Computed values

Measurements on Nb4N5 (I4/m) find a volume of 11.28 Å³/atom (diffraction). PBEsol gives Nb₄N₅ (I4/m) (compare: elements) a volume V from the PBE functional revised for solids (PBEsol) of 11.03 A^3/atom and a formation energy calculated with the PBEsol functional of -1.220 eV per atom. HSE06 gives Ti3Sn7O20 (Cmmm) a theoretical smallest direct gap of 3.70 eV and a bandgap calculated with spin–orbit coupling (SOC) of 3.71 eV. r²SCAN gives a (120) slab of wurtz-stannite Ag₂HgGeS₄ (Pmn2₁) a surface energy per unit area of 0.2 J/m². r²SCAN gives a (001) slab of ZrVAl (I4/mmm) an E_vac − E_F of 3.4 eV. the study of adsorption in HSE06+D4 (starting from r²SCAN's structures) gives a (010) slab of barium indate (Ima2) an energy change on hydrogen adsorption using the HSE06 hybrid functional with Grimme's D4 dispersion of -1.146 eV. PBEsol gives η-Ta2N3 (Pnma) a mean atomic volume of 10 A^3/atom. r²SCAN+U+rVV10 gives CrZr₂O₆ (P1̄) a bulk modulus B_0 of 244 GPa. r²SCAN gives Ba₂Ta₈O₁₁ (I4/mmm) a theoretical density of 11.02 g/cm³, a ΔE vs. competing phases of 85 meV per atom, a cohesion energy of 7.23 eV per atom and a Fermi-level density of states of 0.24 per eV per atom. r²SCAN predicts that TaWN (P4/nmm) has a shear modulus of 192 GPa and a Young's modulus of 485 GPa. r²SCAN predicts that a (100) slab of ScMo₂O₆ (P4₂/mnm) has an E_vac − E_F of 4.7 eV. r²SCAN gives Nb₃GaSi (Cmmm) a theoretical density of 7.67 g/cm³, a ΔE vs. competing phases of 2 meV per atom, a cohesion energy of 5.97 eV per atom and a Fermi-level density of states of 0.35 per eV per atom. r²SCAN+rVV10 predicts that In4GeAs2Te (I-42m) has a theoretical density of 5.59 g/cm³, a ΔE vs. competing phases of 12 meV per atom and a cohesion energy of 3.18 eV per atom. r²SCAN+rVV10 gives Cu₂BeSiTe₄ (I4̄) a formation energy of -0.2 eV per atom. Experimentally, CeSn3 (Pm-3m) has a formation enthalpy of -234 kJ/mol (give or take 0.021, by direct calorimetry). r²SCAN gives CeSn₃ (Pm3̄m) a formation energy of -0.5 eV per atom. r²SCAN+U gives a neutral vacancy on the Ni sublattice in NiGe(BO₃)₂ (R3̄) a vacancy-induced change in total magnetic moment of -4 μ_B. r²SCAN gives a (101̄3) slab of YRh₃In₂ (P3̄m1) an E_vac − E_F of 4.0 eV.